Simulation summary

Q: What does LAK give for SiO2 (C2221) (+2% uniaxial strain along [001])?
A: The volume is 14.9 Å³ per atom.
Measurements on unstrained SiO2 (C2221) find a volume of 15.08 Å³/atom (diffraction).

Task: estimate the SevenNet-l3i5 (machine-learned potential) result for PbCaZrRuO<sub>6</sub> (F-43m, #216).
Answer: lowest optical phonon at the zone centre (negative if imaginary) -176.9 cm⁻¹

Task: estimate the GGA-PBEsol result for SnMoO5 (Pm).
Answer: lattice constant a 3.805 Å, lattice constant b 3.742 Å, lattice constant c 6.678 Å, density 5.192 g/cm³, mean distance to the nearest neighbour 1.878 Å and β of the conventional cell 97.54 °

Q: What does AM05 give for Pb<sub>3</sub>Sn<sub>2</sub>TiO<sub>9</sub> (Pm, #6)?
A: The calculated band gap is 1.50 eV.

Q: What does MS2 give for MnPd5Ni6 (P4/mmm)?
A: The density of states within about 0.4 eV of the Fermi level is 0.867 states/eV per atom, the spin polarisation near the Fermi level is -49.34 % and the largest spin moment on one atom is 3.551 μB.

Task: estimate the LDA result for CdZnSeTe (R3m).
Answer: lowest optical phonon at the zone centre (negative if imaginary) 38.93 cm⁻¹

Task: estimate the LDA result for Co2PtNi (Cmmm) (on the lattice of Co2PtPd).
Answer: density of states within about 0.2 eV of the Fermi level 1.420 states/eV per atom, mean Fermi velocity 2.621 10⁵ m/s, spin polarisation near the Fermi level -74.73 % and largest spin moment on one atom 1.805 μB

Q: What does LDA give for ErNiBi (F-43m, #216) (on the lattice of ScNiBi)?
A: The magnetic moment is 0.97 μB per atom.